First-principles data

When tetragonal Ge1 In1 Mg2 Sr1 (space group I4mm) is calculated with HSE06, the computed E_g is 0.00 eV.

Experiment gives CdO (Fm-3m) an optical gap of 2.5 eV. When hexagonal cadmium(II) oxide (CdO) (space group P6_3mc) is calculated with N12-SX, the computed E_g is 1.11 eV.

We ran LDA on orthorhombic Ba1 Br2 I2 Sr1 (space group Pmn2_1) and found that its computed E_g is 3.38 eV.

When tetragonal Hg1 W8 (space group I4/mmm) (+1.2% uniaxial strain parallel to [001]) is calculated with HSE06, the computed E_g is 0.00 eV.

We ran WC+SOC on tetragonal Ge2 Hf1 Nb2 Ti1 (space group I4mm) and found that its computed E_g is 0.00 eV.

When monoclinic Sc1 Sr1 Te3 (space group C2/m) is calculated with HSE06, the computed E_g is 1.66 eV.

As measured, Ag3Sn (Pmmn) has a band gap of 0 eV (a metal, no gap). When Ag3Sn (space group Pmm2) is calculated with r2SCAN, the computed E_g is 0.00 eV.

We ran HISS on tetragonal Au1 La2 Li1 O2 Te2 (space group P-4m2) and found that its computed E_g is 2.30 eV.

When Ti2MoS4Se2 (space group P-6m2) is calculated with HSE06+D3(BJ), the computed E_g is 0.00 eV.

Experimentally, InP0.4As0.6 (alloy, F-43m) has a band gap of 0.79 eV (film, 77 K, photoluminescence). When rhombohedral ordered InP0.4As0.6 (space group R3m) is calculated with HSE06, the computed E_g is 0.70 eV.

We ran DD-PBE0 on trigonal Be1 H1 Sb1 Sr1 (space group P3m1) (+1.5% uniaxial strain parallel to [0001]) and found that its computed E_g is 1.95 eV.

When cubic tribarium silicate (Ba3SiO5) (space group P-43m) is calculated with r2SCAN, the computed E_g is 3.46 eV.

When SrAgSb (space group P63/mmc) is calculated with HSE06 (remark: doubtful: differences from other cells or methods may come from unequal k-meshes, smearings or other settings), the computed E_g is 0.55 eV.

In experiments on LaNbO4 (C2/c), the optical gap is 4.35 eV (from a fit that allows for excitons, at an unstated temperature, by diffuse reflectance, on a powder). When LaNbO4 (space group I41/a) (+1.5% uniaxial strain along [001]) is calculated with evGW0@PBEsol, the computed E_g is 6.63 eV.

We ran HSE06+D3(BJ) on orthorhombic La2 O5 Se1 (space group Aem2) and found that its computed E_g is 4.97 eV.

We ran HSE06 on orthorhombic Ba1 Ca2 O3 (space group Immm) (lattice fixed to that of BaSr2O3) and found that its computed E_g is 3.92 eV.

When monoclinic Cl6 N1 O2 P1 (space group C2/m) is calculated with HISS, the computed E_g is 2.96 eV.

When monoclinic O1 S1 Sb2 Te1 (space group C2/m) is calculated with r2SCAN+D3(BJ), the computed E_g is 0.63 eV.

We ran HSEsol on tetragonal Ga1 In2 P2 Sb1 (space group I-4m2) and found that its computed E_g is 0.67 eV.

When LT-zirconium molybdate (-2% uniaxial strain parallel to [001]) is calculated with DD-RSH-CAM, the computed E_g is 6.38 eV.

When rhombohedral Ga3 Mg2 Ru1 (space group R-3m) (ε_biax = -1% in the (0001) plane) is calculated with LDA, the computed E_g is 0.00 eV.

We ran optB88-vdW on orthorhombic Mo2 Nb1 Ru1 (space group Imm2) and found that its computed E_g is 0.00 eV.

When trigonal Cu2 Ga1 O4 Sc1 (space group P-3m1) (under 8 GPa) is calculated with DD-RSH-CAM, the computed E_g is 3.40 eV.

When YAg2In4 (space group P4/mmm) is calculated with LDA, the computed E_g is 0.00 eV.

We ran optB86b-vdW on WRe2S5Te (space group Cm) and found that its computed E_g is 0.00 eV.

We ran DD-RSH-CAM on monoclinic Ba1 Ga1 K1 O3 (space group C2/m) and found that its computed E_g is 5.66 eV.

Experimentally, unstrained WP2 (Cmc21) has a band gap of 0 eV (a metal, no gap). We ran HSE06 on beta-tungsten diphosphide (ε_biax = -1% in the (001) plane) and found that its computed E_g is 0.00 eV.

When hexagonal N2 Sc4 Se1 Sn1 (space group P-6m2) (lattice fixed to that of Sc4SnC2Se) is calculated with HISS, the computed E_g is 0.00 eV.

We ran r2SCAN+SOC on tetragonal Ni1 Pd2 Ta1 (space group P4/mmm) (ε_biax = -2.4% in the (001) plane) and found that its computed E_g is 0.00 eV.

Measurements on unstrained Nb2 O8 Pb3 (phase not stated) find a band gap of 2.72 eV. When rhombohedral Nb2 O8 Pb3 (space group R-3m) (lattice fixed to that of Ba3Nb2O8) is calculated with evGW0@r2SCAN, the computed E_g is 4.34 eV.

We ran HISS on tetragonal ordered In0.5Ga0.5Sn (space group P4/mmm) and found that its computed E_g is 0.00 eV.

When trigonal Ca1 Pb2 S3 (space group P-3m1) is calculated with DD-r2SCANH, the computed E_g is 1.98 eV.